DFT results

cubic LaAlO3 by optB88-vdW -> cell volume per atom 11.1 Å3/atom [experiment: volume 11.11 Å³/atom (diffraction)]
Pt1 S1 Te1 in P-6m2 by TPSS -> electronic DOS in a window of about ±0.2 eV centered on the Fermi energy 0.553 states/eV per atom
DyPtBi in F-43m by MACE-MPA-0 (machine-learned potential) -> cell volume per atom 25.3 Å3/atom
C1 Ge1 Si2 in P1 by PET-OMat-S (machine-learned potential) -> cell volume per atom 15.2 Å3/atom
HgZnTe2 in P3m1 by DFT-PBE -> minimum optical phonon frequency ω_min at the Γ point (imaginary modes negative) 24.54 cm⁻¹
O5 Ti1 W1 in Amm2, (001) biaxial strain, ε = -2.4% by DFT-r2SCAN (remark: doubtful) -> electronic DOS in a window of about ±0.2 eV centered on the Fermi energy 0.058 states/eV per atom
BAlSb2 in R3m by DFT-r2SCAN -> calculated E_gap 0.00 eV
Al3 As4 P4 Sb5 in P1 by DFT-HSE06 (remark: doubtful: the step to a band edge, which was taken from another method's bands, may not hold here) -> calculated minimum direct band gap 0.506 eV
ScAlO3 perovskite in Pnma, +1.2% biaxial strain in the (001) plane by DFT-PBE -> minimum optical phonon frequency ω_min at the Γ point (imaginary modes negative) 140.1 cm⁻¹, mean electronic dielectric constant ε∞ 4.458, n∞ (orientational average) 2.111
Hf1 O4 Sn1 in Cmmm, under +4.5% shear between [010] and [001] by DFT (LDA) -> calculated minimum direct band gap 2.213 eV
Bi1 O14 Pb4 Sb3 in R-3m by MACE-MPA-0+D3(BJ) (machine-learned potential) -> minimum optical phonon frequency ω_min at the Γ point (imaginary modes negative) -219.2 cm⁻¹
Cr1 Li1 Mg6 O8 in P4/mmm by DFT-PBE -> formation energy -2.52 eV/atom
B12 Fe5 Y8 in Imm2 by DFT-PBE -> calculated lowest unoccupied minus highest occupied band energy on the Brillouin-zone sampling grid (can exceed the band gap, 0 if smaller than 0.1 eV) 0.00 eV
Ge1 Si3 in P3m1 by PET-MAD-S 1.6 (machine-learned potential) -> bulk modulus 84 GPa
zinc-blende ZnSe by HSE06@PBE -> calculated E_gap 2.56 eV [experiment: band gap 2.6 eV (300 K)]
Pt2 Se4 Te2 V1 in P-3m1, pressurized to 4 GPa by DFT-PBE -> electronic DOS in a window of about ±0.2 eV centered on the Fermi energy 0.467 states/eV per atom, spin polarization around the Fermi energy 66.12 %, highest spin magnetic moment among all atomic sites 2.056 μB
In1 N5 Sc4 in R-3m, (0001) biaxial strain, ε = +2.4% by DFT-PBE -> calculated E_gap 0.52 eV
V6GeSi in Pm-3, -1% uniaxial strain along [001] by DFT-PBE -> calculated density 6.387 g/cm^3, average nearest-neighbour interatomic distance 2.385 Å, shortest V nearest-neighbour distance 2.282 Å, largest V–ligand distance in the first coordination shell 2.907 Å, ⟨ε⊥⟩ 0.341 %
Ta8Nb2C5 in C2/m, +1.5% uniaxial strain along [100] by DFT-PBEsol -> cell volume per atom 13.8 Å3/atom
Al1 N2 Sc1 in P3m1, pressurized to 5 GPa by PET-OMat-S (machine-learned potential) -> cell volume per atom 12.2 Å3/atom
Na1 Nb1 O6 Sb2 in P4mm, pressurized to 4 GPa by PBE+D3(BJ) -> lattice parameter a 3.814 Å, lattice constant c 9.472 Å, calculated density 5.487 g/cm^3, average nearest-neighbour interatomic distance 2.071 Å, largest Sb–ligand distance in the first coordination shell 2.243 Å, ΔV/V0 -4.393 %
S5 Ta1 V1 in C2/m by DFT-PBEsol -> cell volume per atom 30.8 Å3/atom
C6 Cr3 Ir20 in Fm-3m by DFT-PBE -> highest spin magnetic moment among all atomic sites 2.550 μB
Au1 Ge7 Pt1 Sn1 in P1 by DFT-PBEsol (remark: doubtful) -> electronic DOS in a window of about ±0.2 eV centered on the Fermi energy 0.335 states/eV per atom
Ge5 Si1 in P-62m by GFN1-xTB (tight binding) (remark: without LO-TO splitting) -> ω_max(Γ) 371 cm⁻¹
Ga2InP2As in Imm2, -2.4% uniaxial strain along [100] by DFT-PBE -> calculated minimum direct band gap 0.687 eV
Gd1 Th1 in Pm-3m by DFT-r2SCAN (remark: not the ground state) -> magnetic moment per atom 3.87 Bohr magnetons per atom
Li2 Nb1 O6 Ta1 in C2, (001) biaxial strain, ε = -1.5% by DFT-PBE -> lattice parameter a 5.022 Å, lattice parameter b 9.577 Å, lattice constant c 5.133 Å, calculated density 5.275 g/cm^3, average nearest-neighbour interatomic distance 1.988 Å, shortest Nb nearest-neighbour distance 1.957 Å
C2 Fe3 Ge1 in P63/mmc, at the lattice parameters of Ti3C2Ge by WC -> magnetic moment per atom 0.46 Bohr magnetons per atom
Ni1 O1 in P42/mmc, under uniaxial strain of +2% in the [100] direction by rigid-ion Morse (force field) -> minimum optical phonon frequency ω_min at the Γ point (imaginary modes negative) 105.8 cm⁻¹
Ba1 Mn1 Sb2 in I4/mmm, under uniaxial strain of +1.5% in the [110] direction by DFT-PBEsol -> magnetic moment per atom 0.00 Bohr magnetons per atom
Cd2 Cu2 N1 in P4/mmm, pressurized to 1.5 GPa by AM05 -> electronic DOS in a window of about ±0.2 eV centered on the Fermi energy 0.351 states/eV per atom